Calculated properties

Formula, Space group, Case, Theory, Remark, Result, expt.
VSSe, "P3m1, No. 156", -0.8% (0001) biaxial strain, LDA, doubtful, net magnetic moment μ 0.00 μB per atom, -
Co3Al, "Immm, No. 71", -, PBE, -, average DOS within approximately ±0.2 eV of the Fermi level 0.974 states/eV per atom; mean Fermi velocity ⟨v_F⟩ 2.839 10⁵ m/s; spin polarization near E_F -59.36 %; maximum local spin moment 1.604 μ_B, -
NaLiSe2, P63/mmc, -, PBEsol+D3(BJ), -, theoretical band gap 0.31 eV, -
ordered Mg0.25Cd0.5Hg0.25Te, "Pm, No. 6", uniaxial strain ε = -0.75% along [010], PBEsol, -, average volume per atom 34.0 A^3/atom, -
CaFeO2, "P4/mmm, No. 123", -, RPBE, -, average volume per atom 12.4 A^3/atom, volume 12.69 Å³/atom (diffraction)
ordered PbS0.25Se0.75, "P-6m2, No. 187", -, r2SCAN, -, lattice parameter a 5.134 Å; unit cell dimension c 12.31 Å; D_calc 6.486 g cm⁻³; average nearest-neighbor distance 2.964 Å, -
Zr2Ge2TeO, "P4mm, No. 99", at p = 2.5 GPa, TPSS, "doubtful: the average over energy may be far from the value at the Fermi level itself, and can even change the other way", average DOS within approximately ±0.2 eV of the Fermi level 0.165 states/eV per atom, -
BaFe2Ta2O9, "I4/mmm, No. 139", -, PBE+U, -, average volume per atom 14.6 A^3/atom, -
B4N2PAs, "Imm2, No. 44", -, LDA, -, ΔE_f 0.25 eV atom⁻¹, -
Be3TlPBi2, "P-6m2, No. 187", -, LAK, doubtful: it includes the strain energy of another functional's geometry, ΔE_f 0.22 eV atom⁻¹, -
antimony telluride, -, "2D sheet, uniaxial ΔL/L_0 = +1% along the in-plane direction orthogonal to a shortest lattice vector", PBE, -, theoretical band gap 0.80 eV, -
Sr2Ca2As2O, "Imm2, No. 44", at the lattice parameters of Sr2Ca2Sb2O, r2SCAN, -, min. optical phonon freq. at Γ (imag. as negative) 49.60 cm-1, -
ordered Ge0.75Si0.25, "P3m1, No. 156", +0.75% (0001) biaxial strain, r2SCAN, -, strain-induced change in total energy 1.264 meV/atom; avg. in-plane stress (+ = tension) 1.482 GPa, -
GaAl6N7, "R3m, No. 160", "+1% biaxial strain parallel to (0001), zero out-of-plane strain", PBE, -, theoretical min. direct gap 3.142 eV, -
niobium nitride, "Fm-3m, No. 225", -, r2SCAN, -, average DOS within approximately ±0.2 eV of the Fermi level 0.474 states/eV per atom, -
SrLu2SnO6, "R32, No. 155", -, PBE, -, ΔE_f -2.73 eV atom⁻¹, -
Co2Al2O5, "P6_3/mmc, No. 194", -, PBE+U, -, lattice parameter a 3.125 Å; unit cell dimension c 22.41 Å, -
double perovskite strontium magnesium tungstate, "I4/m, No. 87", -2% (001) biaxial strain, r2SCAN, -, conduction-band effective mass 1.27 m₀, -
CSi7, "Cm, No. 8", -, PBEsol, -, average volume per atom 17.2 A^3/atom, -
Al3As2Sb, "P3m1, No. 156", -, WC, -, hole effective mass (harmonic mean over directions) 0.227 m₀, -
tungsten triselenide, "P4/mbm, No. 127", +1.5% (001) biaxial strain, GFN1-xTB (tight binding), doubtful: it relaxed to a cell whose proportions differ from the given one's by over 8%, strain-induced change in total energy 0.747 meV/atom; avg. in-plane stress (+ = tension) 0.248 GPa, -
In2CoNiBi2, "R3m, No. 160", -, PBEsol, -, average volume per atom 21.0 A^3/atom, -
In4BP5, "Cm, No. 8", +2% (001) biaxial strain, PBE, doubtful: the gap is so narrow that the bands may be inverted, conduction-band effective mass 0.28 m₀, -
manganese orthosilicate, "Fd-3m, No. 227", -, PET-OMat-S (machine-learned potential), not the ground state, bulk modulus B_0 161 GPa, Mn2SiO4 (Pnma): bulk modulus 129 GPa
Mg2SSe, P3m1, -, PBEsol, -, Hill shear modulus 16.08 GPa; Hill-averaged Young's modulus 43.78 GPa; second-order elastic constant C11 76.63 GPa; second-order elastic constant C12 45.06 GPa; second-order elastic constant C13 39.23 GPa, -
carbon diselenide, "Ima2, No. 46", -, PBEsol, -, D_calc 3.991 g cm⁻³; average nearest-neighbor distance 1.988 Å; lattice parameter a 10.63 Å; b 9.787 Å; unit cell dimension c 5.438 Å; average Se-site bond length (2 nearest neighbors) 2.003 Å, -
CdZn4O5, R3m, -, PBE, -, lattice parameter a 3.326 Å; unit cell dimension c 41.42 Å; D_calc 5.698 g cm⁻³; average nearest-neighbor distance 2.012 Å, -
InScAl2Se6, "Cm, No. 8", -, LAK, doubtful: it includes the strain energy of another functional's geometry, ΔE_f -1.03 eV atom⁻¹, -
SnSi2O6, C2, +1.5% biaxial strain in the (001) plane, HSE06@PBE, -, theoretical band gap 5.22 eV, -
CoNiPBr, "P3m1, No. 156", -, LDA, -, net magnetic moment μ 0.49 μB per atom, -
NaMoSO, "R3m, No. 160", -, r2SCAN, -, average DOS within approximately ±0.2 eV of the Fermi level 0.393 states/eV per atom; mean Fermi velocity ⟨v_F⟩ 4.693 10⁵ m/s, -
Ti2RuSeS2, "C2, No. 5", -, PET-OMat-S (machine-learned potential), -, ΔE_f -0.84 eV atom⁻¹, -